Calculated properties

[r2SCAN+U] Ga2V4O9 in C2/c, #15: net magnetization = 0.00 Bohr magnetons per atom
[r2SCAN+U] pyroxene NaMnGe2O6: net magnetization = 0.40 Bohr magnetons per atom
[r2SCAN+rVV10] CuSb2F12 in P-1: net magnetization = 0.00 Bohr magnetons per atom
[DFT-r2SCAN] CuFeCr4Se8 in F-43m: net magnetization = 0.50 Bohr magnetons per atom
[r2SCAN+U] Fe2Mo3O8 in Cmc21: net magnetization = 0.00 Bohr magnetons per atom
[r2SCAN+rVV10] pentascandium octachloride in C2/m, #12: net magnetization = 0.00 Bohr magnetons per atom
[DFT-r2SCAN] L10 MnIr in P4/mmm: net magnetization = 0.00 Bohr magnetons per atom
[r2SCAN+U+rVV10] RbVBr3 in P63/mmc, #194: net magnetization = 0.00 Bohr magnetons per atom
[r2SCAN+U] Sr2YbMoO6 in P21/c: net magnetization = 0.00 Bohr magnetons per atom
[r2SCAN+U] Ba3CoSb2O9 in P63/mmc: net magnetization = 0.00 Bohr magnetons per atom [measured: saturation moment per atom 0.1293 μB (single crystal, in a saturating field, along c, 1.3 K, pulsed-field magnetization above the 32.8 T saturation field)]
[r2SCAN+U] Cr2ReO6 in P42/mnm, #136: net magnetization = 0.78 Bohr magnetons per atom
[DFT-r2SCAN] triclinic cupric tungstate: net magnetization = 0.00 Bohr magnetons per atom
[r2SCAN+U] Ba2LaMoO6 in P21/c: net magnetization = 0.10 Bohr magnetons per atom
[DFT-r2SCAN] Ba6Co2ON6 in R-3, #148: net magnetization = 0.40 Bohr magnetons per atom
[r2SCAN+U] Sr5Cr5O14 in R-3m: net magnetization = 0.00 Bohr magnetons per atom
[r2SCAN+U] anhydrous chrome alum in P-3, #147: net magnetization = 0.25 Bohr magnetons per atom [measured: saturation moment per atom 0.25 μB (powder, 1.8 K, magnetisation against field)]